{"compound": "Pd", "space_group": "Fm-3m", "method": "PET-OMat-S (machine-learned potential)", "atomic volume [A^3/atom]": 15.3, "measured": "volume 14.75 Å³/atom (diffraction)"}